| crystal | symmetry | method | remark | result | expt. |
|---|---|---|---|---|---|
| CsH5P2O6 | C2/c | DFT-r2SCAN | has imaginary modes | electronic contribution to the dielectric constant 2.28; RI 1.51; linear birefringence 0.040; below-bandgap Fresnel reflectance 0.041; αe 13.4 Å³ per formula unit; highest polar LO phonon frequency 2823 cm^-1 | - |
| Tl2Cu2SnS4 | Ibam | DFT-HSE06 | - | electronic contribution to the dielectric constant 7.74; RI 2.78; linear birefringence 0.053; below-bandgap Fresnel reflectance 0.222; αe 34.2 Å³ per formula unit | - |
| Ca2Cr2O5 | Ima2 | r2SCAN+U and HSE06 | - | electronic contribution to the dielectric constant 4.23; ionic dielectric constant 9.42; RI 2.06; linear birefringence 0.220; below-bandgap Fresnel reflectance 0.120; αe 13.6 Å³ per formula unit | - |
| HgMg3O4 | No. 65 | DFT-HSE06 | - | electronic contribution to the dielectric constant 3.93; RI 1.98; linear birefringence 0.027; below-bandgap Fresnel reflectance 0.109; αe 10.1 Å³ per formula unit | - |
| SnMgF4 | No. 2 | DFT-r2SCAN | - | electronic contribution to the dielectric constant 2.91; ionic dielectric constant 22.6; RI 1.70; linear birefringence 0.134; below-bandgap Fresnel reflectance 0.068; αe 7.44 Å³ per formula unit | - |
| yttrium(III) fluoride | No. 165 | DFT-HSE06 | - | electronic contribution to the dielectric constant 2.55; RI 1.60; linear birefringence 0.009; below-bandgap Fresnel reflectance 0.053; αe 3.74 Å³ per formula unit | YF3 (Pnma): electronic permittivity = 2.289 (along a, 295 K, polarized infrared reflectance), refractive index = 1.46 (at 2500 nm) |
| Mo2WTe6 | No. 156 | r2SCAN and r2SCAN+rVV10 | - | electronic contribution to the dielectric constant 14.1; ionic dielectric constant 0.92; RI 3.76; linear birefringence 1.577; below-bandgap Fresnel reflectance 0.336; αe 46.4 Å³ per formula unit | - |
| BeLa2BaO5 | No. 14 | DFT-r2SCAN | - | electronic contribution to the dielectric constant 4.37; ionic dielectric constant 17.7; RI 2.09; linear birefringence 0.034; below-bandgap Fresnel reflectance 0.124; αe 16.0 Å³ per formula unit | - |
| TaCu2RbSe4 | No. 40 | DFT-HSE06 | - | electronic contribution to the dielectric constant 5.12; RI 2.26; linear birefringence 0.189; below-bandgap Fresnel reflectance 0.150; αe 28.7 Å³ per formula unit | - |
| TiLa2O5 | No. 62 | DFT-HSE06 | - | electronic contribution to the dielectric constant 3.92; RI 1.98; linear birefringence 0.036; below-bandgap Fresnel reflectance 0.108; αe 14.6 Å³ per formula unit | - |
| GaPO2S2 | No. 5 | DFT-HSE06 | - | electronic contribution to the dielectric constant 3.54; RI 1.88; linear birefringence 0.131; below-bandgap Fresnel reflectance 0.093; αe 12.4 Å³ per formula unit | - |
| TiRuTe | F-43m | DFT-r2SCAN | - | electronic contribution to the dielectric constant 17.2; ionic dielectric constant 12.1; RI 4.15; linear birefringence 0.000; below-bandgap Fresnel reflectance 0.374; αe 11.4 Å³ per formula unit | - |